Calculated properties

When NaAu5 (P6/mmm) is calculated with LDA, the DOS(EF) is 0.227 states/eV per atom.

We ran PBE on Zr3Sc (Pm-3m) (shear strain of +2.25% between the [110] and [001] directions) and found that its DOS(EF) is 1.611 states/eV per atom, its strain energy is 1.667 meV atom⁻¹ and its shear stress τ is 1.048 GPa.

We ran PW91 on Mg2LiNi3In2 (P-4m2) and found that its DOS(EF) is 0.484 states/eV per atom.

We ran PBE on Bi2SbS3 (P-3m1) (external pressure of 1.5 GPa) (remark: doubtful) and found that its DOS(EF) is 0.570 states/eV per atom.

We ran PBE+rVV10L on TaSTe (P-6m2) and found that its DOS(EF) is 1.381 states/eV per atom.

We ran PBE on Y2TiAlO6 (P4/mmm) and found that its DOS(EF) is 0.327 states/eV per atom.

We ran PBE on CoSi (Pmmn) and found that its DOS(EF) is 0.698 states/eV per atom, its Fermi-surface average of vF is 2.705 10⁵ m/s, its spin polarisation of the electronic states near the Fermi level is 20.32 % and its largest on-site spin moment is 0.367 Bohr magnetons.

When Sc4Se3Te3 (Cm) is calculated with LDA, the DOS(EF) is 0.153 states/eV per atom.

We ran LDA on CuCoPtNi (Pmmm) and found that its DOS(EF) is 1.410 states/eV per atom, its Fermi-surface average of vF is 2.531 10⁵ m/s, its spin polarisation of the electronic states near the Fermi level is -61.01 % and its largest on-site spin moment is 1.627 Bohr magnetons.

We ran r2SCAN on TiSnSe4 (P2/m) (on the lattice of ZrSnSe4) and found that its DOS(EF) is 0.233 states/eV per atom.

We ran PBEsol on CoRuSi4 (P4/mmm) and found that its DOS(EF) is 0.413 states/eV per atom.

When Gd3CeO4 (Amm2) (external pressure of 10 GPa) is calculated with PBE, the DOS(EF) is 0.795 states/eV per atom, the spin polarisation of the electronic states near the Fermi level is -19.86 % and the largest on-site spin moment is 6.808 Bohr magnetons.

When rock-salt ZrN (Fm-3m) (+3% uniaxial strain along [001]) is calculated with r2SCAN, the DOS(EF) is 0.337 states/eV per atom, the Fermi-surface average of vF is 10.04 10⁵ m/s, the strain energy is 15.31 meV atom⁻¹ and the axial stress under uniaxial loading (tensile positive) is 12.96 GPa.

When Mg3Al4 (C2/m) (+2% biaxial strain in the (001) plane, other dimensions held) is calculated with rev-vdW-DF2, the DOS(EF) is 0.395 states/eV per atom.

We ran optB86b-vdW on θ-TaN and found that its DOS(EF) is 0.032 states/eV per atom and its total energy with respect to the P-62m structure is 0.92 meV atom⁻¹.

When NaScBi2P2 (Pm) is calculated with PBE (remark: doubtful), the DOS(EF) is 0.505 states/eV per atom.

When ZrSiGeC (R3m) is calculated with PW91, the DOS(EF) is 0.305 states/eV per atom and the Fermi-surface average of vF is 4.995 10⁵ m/s.

We ran r2SCAN on Ni (P63/mmc) and found that its DOS(EF) is 1.339 states/eV per atom, its Fermi-surface average of vF is 2.616 10⁵ m/s, its spin polarisation of the electronic states near the Fermi level is -77.57 % and its largest on-site spin moment is 0.818 Bohr magnetons. When Ni (Fm-3m) is measured, the ordered moment is 0.62 μB (for Ni, neutron scattering).

When ε-Mn is calculated with r2SCAN, the DOS(EF) is 1.324 states/eV per atom and the Fermi-surface average of vF is 3.242 10⁵ m/s.

When CoSb6Te2 (P-62m) (external pressure of 1 GPa) is calculated with r²SCAN+SOC, the DOS(EF) is 0.605 states/eV per atom.

We ran PBE on MgSn3 (P63/mmc) and found that its DOS(EF) is 0.582 states/eV per atom.

We ran PBEsol on TiZrGe (Cmcm) ((001) biaxial strain, ε = -1.2%) and found that its DOS(EF) is 1.224 states/eV per atom, its strain energy is 4.623 meV atom⁻¹ and its mean in-plane normal stress in the tension-positive convention is -3.375 GPa.

We ran WC on TaNbC2 (P-6m2) (at 3 GPa) (remark: doubtful) and found that its DOS(EF) is 0.395 states/eV per atom and its Fermi-surface average of vF is 4.454 10⁵ m/s.

We ran PBE+D3(BJ) on TiSiS2 (Pmm2) (+0.5% [100] uniaxial strain) and found that its DOS(EF) is 0.185 states/eV per atom, its Fermi-surface average of vF is 4.354 10⁵ m/s, its strain energy is 0.163 meV atom⁻¹ and its axial stress under uniaxial loading (tensile positive) is 0.638 GPa.